We ran HSE06+D3 on Pb4H6Cl10Si4 [P-1] and found that its calculated minimum direct band gap is 3.203 eV.

We ran HSE06 on SnGe4Te5 [C2/m] and found that its calculated minimum direct band gap is 0.199 eV.

When Pt3TiS8 [P-3m1] is calculated with v2-sregTM, the calculated minimum direct band gap is 0.360 eV.

When pyrochlore Ta2Ca2O7 (uniaxial strain ε = -1% along [110]) is calculated with HSE06, the calculated minimum direct band gap is 3.758 eV, the total energy per atom referenced to zero strain is 1.245 meV atom⁻¹ and the σ_uniaxial (tensile > 0) is -2.832 GPa.

Experiment gives GaCuSeS (I-42d) a band gap of 2.08 eV (experimental value quoted from Samanta). We ran HSE06 on GaCuSeS [P-4] and found that its calculated minimum direct band gap is 1.780 eV.

We ran HSE06 on Sr5N2Se2 [C2/m] (under an applied pressure of 2 GPa) and found that its calculated minimum direct band gap is 1.814 eV and its harmonic mean of the directional hole effective masses is 1.365 m_e.

We ran r2SCAN on SnSr3S [Pm-3m] and found that its calculated minimum direct band gap is 0.280 eV.

Measurements on MgGeN2 (Pna21) find a band gap of 4.28 eV (film, optical transmittance). We ran WC on MgGeN2 [R-3m] (uniaxial strain ε = -0.5% along [1-100]) and found that its calculated minimum direct band gap is 2.976 eV.

We ran GW (G₀W₀@PBEsol) on C4H4O2 [P2_1] and found that its calculated minimum direct band gap is 6.852 eV.

When HgCs2S2 [C2/m] is calculated with AM05, the calculated minimum direct band gap is 2.196 eV.

When C2H2N6O4 [P2_1/c] (under an applied pressure of 3 GPa) is calculated with DD-RSH-CAM, the calculated minimum direct band gap is 6.849 eV.

We ran r2SCAN+rVV10 on ZnAt2 [I-42d] and found that its calculated minimum direct band gap is 2.346 eV.

When RbIF [I4/mmm] (at the lattice parameters of CsIF) is calculated with WC, the calculated minimum direct band gap is 1.494 eV.

When NbAu3S3Se [R3m] is calculated with r2SCAN, the calculated minimum direct band gap is 1.311 eV.

We ran HSE06 on Ag2InAsTe4 [I-4] and found that its calculated minimum direct band gap is 1.415 eV.

In the lab, Sb2S3 (Pnma) at ambient pressure shows a smallest direct gap of 1.72 eV (single crystal, optical absorption). When Sb2S3 [R-3c] (under an applied pressure of 0.5 GPa) is calculated with HSE06, the calculated minimum direct band gap is 1.771 eV and the median optical transition energy E_med is 4.646 eV.

We ran PBE0 on Hg3PbSSe3 [P3m1] (-3% biaxial strain parallel to (0001)) (remark: doubtful) and found that its calculated minimum direct band gap is 1.293 eV.

When Sr2SH2 [I4/mmm] is calculated with HSE06, the calculated minimum direct band gap is 3.681 eV and the median optical transition energy E_med is 7.424 eV.

We ran r2SCAN50 on TeS2 [P63/mmc] and found that its calculated minimum direct band gap is 3.154 eV.

We ran LDA on NaSb3O4Br2 [Amm2] and found that its calculated minimum direct band gap is 2.396 eV.

We ran PBEsol on Ca3SiN3 [R-3] (on the lattice of Sr3SiN3) and found that its calculated minimum direct band gap is 0.767 eV.

When SnGe5Se12 [C2] (uniaxial strain ε = +2% along [100]) is calculated with HSE06, the calculated minimum direct band gap is 2.567 eV.

When K3Ag2AuAs2 [C2/m] (-2.4% biaxial strain in the (001) plane) is calculated with HSE06, the calculated minimum direct band gap is 1.382 eV.

We ran HSE06 on SnSr6O8 [Fm-3m] and found that its calculated minimum direct band gap is 4.038 eV and its harmonic mean of the directional hole effective masses is 1.255 m_e.

When Hg2Cd2MgTe5 [Imm2] is calculated with evGW0@r2SCAN, the calculated minimum direct band gap is 1.089 eV.

Experiment gives MoO3 (orthorhombic alpha-MoO3, Pnma) a smallest direct gap of 3.2 eV (nanostructure, diffuse reflectance spectroscopy). We ran HSE06 on MoO3 [Cmcm] (uniaxial strain ε = +2% along [100]) and found that its calculated minimum direct band gap is 1.816 eV.

When Bi2CaO6 [P-31m] (-1% biaxial strain parallel to (10-10)) is calculated with HSE06, the calculated minimum direct band gap is 3.017 eV, the harmonic mean of the directional hole effective masses is 3.756 m_e, the total energy per atom referenced to zero strain is 1.496 meV atom⁻¹ and the avg. in-plane stress (+ = tension) is -1.414 GPa.

When Mg5Pb2S4Se3 [R3m] is calculated with HSE06, the calculated minimum direct band gap is 1.728 eV.

We ran N12-SX on Cd2Li2PSb [R3m] and found that its calculated minimum direct band gap is 0.482 eV.

When C12H14N2O2Se4 [P2_1/c] is calculated with LDA, the calculated minimum direct band gap is 1.044 eV.

In the lab, unstrained NbYO4 (C2/c) shows a band gap of 4.4 eV (transmittance). We ran HSE06 on M-NbYO4 (-1.5% biaxial strain parallel to (010)) and found that its calculated minimum direct band gap is 5.478 eV, its total energy per atom referenced to zero strain is 6.639 meV atom⁻¹ and its avg. in-plane stress (+ = tension) is -5.637 GPa.

When Ba3Mg2Cu2Bi4 [P-3m1] is calculated with PBE0, the calculated minimum direct band gap is 1.070 eV.